rock-salt lithium chloride; DFT (PBEsol); formation enthalpy: -1.88 eV/atom; vs observed: formation enthalpy -408.6 kJ/mol (298 K)
LaV$_{2}$Al$_{20}$ [Fd$\bar{3}$m]; PBE+D3; formation enthalpy: -0.21 eV/atom
trinickel boride (Ni$_{3}$B) [Pnma]; DFT (PBE); formation enthalpy: -0.26 eV/atom; vs observed: formation enthalpy -88.9 kJ/mol (orthorhombic, 298 K)
stibnite antimony trisulfide; optB86b-vdW; formation enthalpy: -0.32 eV/atom; vs observed: formation enthalpy -157.7 kJ/mol, or -0.3269 eV/atom (298 K)
monoclinic silver orthovanadate; rVV10; formation enthalpy: -1.25 eV/atom
Zn$_{2}$Mo$_{3}$O$_{8}$ [P6$_{3}$mc]; DFT-LDA; formation enthalpy: -2.14 eV/atom
Ba$_{3}$NiSb$_{2}$O$_{9}$ [P6$_{3}$mc]; DFT (r2SCAN); formation enthalpy: -2.25 eV/atom
wurtzite AlN [P63mc]; DFT (r2SCAN); formation enthalpy: -1.64 eV/atom; vs observed: formation enthalpy -318 kJ/mol (298 K, Kubaschewski thermochemical tables)
lanthanum oxytelluride (La$_{2}$O$_{2}$Te) [I4/mmm]; BLYP; formation enthalpy: -3.11 eV/atom
layered perovskite neodymium dititanate; B3LYP; formation enthalpy: -3.61 eV/atom
L12 uranium trialuminide; r2SCANh; formation enthalpy: -0.43 eV/atom; vs observed: formation enthalpy -27.3 kcal/mol (298 K)
cerium hexaboride (CeB$_{6}$) [Pm$\bar{3}$m]; B3LYP; formation enthalpy: -0.58 eV/atom; vs observed: formation enthalpy -351.46 kJ/mol (298 K)